{"formula": "monoclinic Cu2GeS3", "case": "+1.5% biaxial strain in the (001) plane, other dimensions held", "xc": "hybrid DFT (HSE06)", "theoretical minimum direct band gap [eV]": 1.266, "energy relative to the unstrained structure [meV per atom]": 4.571, "mean in-plane stress σ_∥ (positive = tensile) [GPa]": 2.516, "experiment": "unstrained Cu2GeS3 (Cc): band gap 1.59 eV (exciton photoluminescence)"}
{"formula": "Ag3AlIn2Te6", "sg": "C2, #5", "xc": "DFT (LDA)", "remark": "doubtful: the gap is so narrow that the bands may be crossed or inverted", "theoretical minimum direct band gap [eV]": 0.024}
{"formula": "AsLiSr", "sg": "P4/nmm, #129", "xc": "DD-r2SCANH", "theoretical minimum direct band gap [eV]": 1.652}
{"formula": "fergusonite LaNbO4", "case": "+1.6% uniaxial strain along [001]", "xc": "DFT (PBEsol)", "theoretical minimum direct band gap [eV]": 3.848, "experiment": "LaNbO4 (C2/c): optical gap 4.35 eV (from a fit that allows for excitons, at an unstated temperature, by diffuse reflectance, on a powder)"}
{"formula": "AgBaSb", "sg": "P6_3/mmc, #194", "xc": "hybrid DFT (HSE06)", "theoretical minimum direct band gap [eV]": 1.112}
{"formula": "CaCdK2Sb2", "sg": "P-4m2, #115", "xc": "DD-r2SCANH", "theoretical minimum direct band gap [eV]": 1.670}
{"formula": "ScSbO4", "sg": "Cmmm", "xc": "DSH", "theoretical minimum direct band gap [eV]": 4.727}
{"formula": "GeSb4Se7", "sg": "P-3m1", "case": "+1.5% shear strain between [1-100] and [0001]", "xc": "DFT (LDA)", "remark": "doubtful: the k-points may have missed a band edge, or a crossing of bands", "theoretical minimum direct band gap [eV]": 0.357}
{"formula": "Sn3GeO8", "sg": "P-4m2", "case": "at 2.5 GPa", "xc": "DFT (r2SCAN)", "theoretical minimum direct band gap [eV]": 2.511}
{"formula": "K2AsF5", "sg": "I4mm", "xc": "GW (G0W0@LDA)", "theoretical minimum direct band gap [eV]": 8.486}
{"formula": "Zr4S3SeTe4", "sg": "P3m1", "case": "on the lattice of Sn4S3SeTe4", "xc": "HSEsol+SOC", "remark": "doubtful: the gap is so narrow that the bands may be crossed or inverted", "theoretical minimum direct band gap [eV]": 0.509}
{"formula": "Mg7CdO8", "sg": "Pmmm", "case": "on the lattice of Mg7ZnO8", "xc": "DD-r2SCANH", "theoretical minimum direct band gap [eV]": 7.345}
{"formula": "BrCl2Ga", "sg": "C2/m, #12", "case": "at 1.5 GPa", "xc": "sX-LDA", "theoretical minimum direct band gap [eV]": 4.568}
{"formula": "BaFTe2Y", "sg": "P4/mmm, #123", "case": "on the lattice of BaYSe2F", "xc": "rMGGAC", "theoretical minimum direct band gap [eV]": 1.526}
{"formula": "cubic AsB", "sg": "F-43m, #216", "case": "-1% uniaxial strain along [001]", "xc": "hybrid DFT (HSE06)", "theoretical minimum direct band gap [eV]": 3.999, "experiment": "unstrained AsB (zinc blende, F-43m): smallest direct gap 4.12 eV (300 K, spectroscopic ellipsometry)"}
{"formula": "2H-S2W", "sg": "P6_3/mmc, #194", "case": "+2% biaxial strain in the (0001) plane", "xc": "DFT (LDA)", "theoretical minimum direct band gap [eV]": 1.501, "experiment": "unstrained S2W (P63/mmc): smallest direct gap 2.0 eV (300 K, A exciton transition energy, exciton binding not added)"}